Simulation summary

Q: What does vdW-DF2 give for CaAgRhH6 in F-43m, #216 (+1.5% strain along [001], no Poisson relaxation)?
A: The computed band gap is 2.55 eV.

Task: estimate the LDA result for FeAl in Pm-3m.
Answer: density of states N(E) averaged over approximately EF ± 0.4 eV 1.231 states/eV per atom, degree of spin polarisation around EF -48.17 % and highest spin magnetic moment among all atomic sites 0.652 Bohr magnetons
When FeAl (Pm-3m) is measured, the ordered moment is 0 μB (for Fe).

Task: estimate the PBEsol result for NaAlSnTeSe3 in P1.
Answer: static dielectric constant ε0 9.6

Task: estimate the r2SCAN result for In4BSb5 in Imm2, #44 ((001) biaxial strain, ε = +1%).
Answer: longest In–neighbour distance in the first coordination sphere 2.857 Å and ε⊥ (normal to the (001) plane) -0.979 %

Task: estimate the PBEsol result for Al4AsP3 in P3m1, #156.
Answer: ΔHf -0.53 eV per atom

Q: What does optPBE-vdW give for BaTiN2 in P4/nmm (remark: doubtful)?
A: The CBM effective mass is 0.28 m_0.

Q: What does PET-MAD-S 1.6 (machine-learned potential) give for Cs3KRb2Au3I3 in Cm, #8?
A: The lowest zone-center optical phonon frequency (negative if imaginary) is 27.16 cm⁻¹.

Task: estimate the LDA result for Sr2ZrNbO6 in Pm, #6 (at the lattice parameters of Sr2ZrTiO6).
Answer: density of states N(E) averaged over approximately EF ± 0.2 eV 0.359 states/eV per atom